First-principles data

[DFT-PBE] CaC2-I (I4/mmm): volume = 16.2 Å³/atom; vs measured: CaC2 (P-1): volume = 16.32 Å³/atom (diffraction)
[DFT-PBEsol] Ta₂NbCN₂ (No. 187), in the unit cell of NbW₂CN₂: computed band gap = 0.00 eV
[DFT-r2SCAN] AlB2-type titanium diboride, -3% (0001) biaxial strain: volume = 8.1 Å³/atom; vs measured: unstrained TiB2 (P6/mmm): volume = 8.59 Å³/atom (diffraction)
[DFT-PBEsol] B2 GaCo, in the unit cell of CoAl (remark: without LO-TO splitting): highest zone-center phonon frequency = 253 cm-1
[r2SCAN+D3(BJ)] MgGeN₂ (magnesium germanium nitride) (No. 156), +0.75% (0001) biaxial strain: volume = 12.0 Å³/atom
[DFT-PBEsol] zinc-blende GaAs (F-43m): lattice constant a = 5.661 Å, density = 5.296 g/cm³, mean distance to the nearest neighbour = 2.451 Å, shortest distance from Ga to its first shell of neighbours = 2.451 Å, longest distance from Ga to its first shell of neighbours = 2.451 Å; vs measured: a = 5.65 Å (300 K), density = 5.3165 g/cm³ (300 K)
[PW91] NaCl-type strontium sulfide, +1.2% (001) biaxial strain (remark: doubtful): mean electron effective mass = 0.41 m_e
[PET-MAD-S 1.6 (machine-learned potential)] VWCS (R3m): bulk modulus = 175 GPa
[DFT-PBEsol] ZrS (zirconium monosulfide) (No. 129), sheared by +6.75% between the [100] and [001] axes: phonon-limited resistivity at 300 K = 36.4 μΩ cm
[r2SCAN+rVV10] KTaS3 (Pm-3m): density of states within about 0.2 eV of the Fermi level = 0.302 states/eV per atom, shear modulus (Hill average) = 49.45 GPa, Young's modulus (Hill average) = 125.8 GPa, elastic constant C11 = 187.3 GPa, elastic constant C12 = 44.34 GPa, elastic constant C44 = 38.50 GPa
[SevenNet-0 (machine-learned potential)] rock-salt cadmium oxide, -1.5% (111) biaxial strain: volume = 13.5 Å³/atom; vs measured: unstrained CdO (Fm-3m): volume = 12.95 Å³/atom (diffraction)
[DFT-PBEsol] GaIn₂N₃ (No. 139) (remark: without LO-TO splitting): highest zone-center phonon frequency = 625 cm-1
[DFT-PBEsol] rock-salt calcium oxide (No. 225), pressurized to 4 GPa: mean electron effective mass = 0.54 m_e; vs measured: CaO (phase not stated) at ambient pressure: electron mass = 0.68 m_e (700 to 800 K, polaron, Hall mobility)
[DFT-PBE] alpha-tantalum hemicarbide: density of states within about 0.2 eV of the Fermi level = 0.240 states/eV per atom
[DFT-PBEsol] delafossite CuInO2 (R-3m): volume = 13.5 Å³/atom; vs measured: volume = 13.60 Å³/atom (diffraction)
[DFT-PBEsol] ZnCd₂Te₃ (No. 119): bulk modulus = 44 GPa